formula; space group; case; method; remark; result; observed
SrMgSn₂Se₄ (strontium magnesium tin selenide); Cmmm; -; PET-OMAD-S (machine-learned potential); without LO-TO splitting; highest-frequency Γ mode without LO–TO splitting 213 cm-1; -
MgCuSb (magnesium copper antimonide); P6₃/mmc; -; r²SCAN; -; atomic volume 20.4 Å³/atom; MgCuSb (F-43m): volume = 19.55 Å³/atom (diffraction)
Hf2CrMn; Fm-3m; -2% uniaxial strain along [111]; HSE06; -; net spin moment 0.73 Bohr magnetons per atom; -
Na₄C₄P₃N; Pmm2; -; MACE-MPA-0 (machine-learned potential); doubtful: it relaxed to a cell whose proportions differ from the given one's by over 8%; E_f 0.42 eV/atom; -
2H delafossite silver aluminum oxide; -; [0001]–[11-20] shear strain: +2.25%; r²SCAN; -; "energy relative to the unstrained structure 0.339 meV atom⁻¹; τ_shear 0.411 GPa"; -
SrCaNi₄F₁₂ (strontium calcium nickel fluoride); C2/m; +2% biaxial strain parallel to (001), zero out-of-plane strain; r²SCAN; -; net spin moment 0.44 Bohr magnetons per atom; -
Ba₃HfMn₂O₉ (barium hafnium manganese oxide); P3m1; -; SevenNet-l3i5 (machine-learned potential); -; lowest zone-center optical phonon frequency (negative if imaginary) 96.20 cm-1; -
MgCd₂Zn₃S₆ (magnesium cadmium zinc sulfide); P3m1; (11-20) biaxial strain, ε = +2%; GW (G₀W₀@PBE); -; theoretical bandgap energy 2.28 eV; -
W2CrSe4Te2; P3m1; at 2 GPa; evGW0@r²SCAN; -; theoretical bandgap energy 0.70 eV; -
Ti₃Ge (titanium germanide); Pm-3n; -; r²SCAN; -; bulk modulus B 132 GPa; -
C₆H₁₈Cr₂N₁₂; R-3; under an applied pressure of 1 GPa; DD-RSH-CAM; -; max. atomic spin moment ms 3.030 μ_B; -
thallous arsenate; P-43n; -; PBEsol; -; atomic volume 19.7 Å³/atom; -
LaCuGe (lanthanum copper germanide); P-6m2; (0001) biaxial strain, ε = +1.5%; MACE-MPA-0 (machine-learned potential); -; "energy relative to the unstrained structure 3.409 meV atom⁻¹; average in-plane stress (tensile positive) 1.593 GPa"; -
Ga2S3; I41md; -1% uniaxial strain along [001]; HSE06; -; atomic volume 24.5 Å³/atom; unstrained Ga2S3 (Cc): volume = 21.34 Å³/atom (294 K, diffraction)
Zn8SeTe7; Pmm2; -; optB88-vdW+U; -; "hole effective mass (harmonic mean over directions) 0.223 m0; median of the optical transition energies 4.366 eV"; -
CoPt₄ intermetallic; I4/mmm; -; PBEsol; -; bulk modulus B 273 GPa; -
In₄NPAs₂; P3m1; under an applied pressure of 4 GPa; HSE06; -; theoretical bandgap energy 0.00 eV; -
BaRh₂B₂ (barium rhodium boride); I4/mmm; -; PBEsol; -; average DOS within approximately ±0.2 eV of the Fermi level 0.256 states/eV per atom; -
Na₂InH₅ (sodium indium hydride); P4/mmm; -; PET-OMAD-S (machine-learned potential); without LO-TO splitting; highest-frequency Γ mode without LO–TO splitting 1650 cm-1; -
Hf₂MnRh intermetallic; P4/mmm; -; r²SCAN; -; atomic volume 16.2 Å³/atom; -
Mg₅Ag₆Al intermetallic; Immm; at the lattice parameters of Mg₅Ag₆In; MS0; -; average DOS within approximately ±0.4 eV of the Fermi level 0.265 states/eV per atom; -
Rh₂ZnPdBi₈ intermetallic; Pmmm; -; r²SCAN; -; theoretical bandgap energy 0.00 eV; -
MoIr₃Pt₄ intermetallic; I4/mmm; -; r²SCAN; -; "mass per unit volume 20.22 g/cc; average nearest-neighbor distance 2.734 Å; lattice constant a 3.895 Å; length of lattice vector c 15.72 Å; average distance from the Ir site to its 12 nearest neighbors 2.771 Å"; -
Sc₅Co₄Pb intermetallic; P4/mmm; -; LDA; -; "average DOS within approximately ±0.2 eV of the Fermi level 0.575 states/eV per atom; max. atomic spin moment ms 0.000 μ_B"; -
VMn2Si; P4/mmm; +3% biaxial strain in the (001) plane; WC; -; atomic volume 11.5 Å³/atom; -
BaIrO2; Cmcm; +1% biaxial strain in the (010) plane; HSE12s; -; atomic volume 17.2 Å³/atom; -
Cr₄FeIr₄ intermetallic; Imm2; -; HSE06; -; theoretical bandgap energy 0.00 eV; -
Co3Ag2Cu2; Cm; at 15 GPa; PBEsol; -; "maximum first-shell Cu–neighbour separation r_max 3.351 Å; volume change -7.480 %"; -
Zr₃ReAl₃Si₂ (zirconium rhenium aluminum silicide); P-62m; +3% uniaxial strain parallel to [0001]; PBEsol; -; atomic volume 17.2 Å³/atom; -
Ca₂ScAgTe₄ (calcium scandium silver telluride); P2/m; -; HSE06; -; theoretical Eg^dir 1.320 eV; -
Cr5Co; Cmmm; -; PBEsol; doubtful; net spin moment 0.44 Bohr magnetons per atom; -
Hg₂Cd₆S₇Se; P3m1; +2% biaxial strain parallel to (11-20), zero out-of-plane strain; HSE06; -; theoretical bandgap energy 1.16 eV; -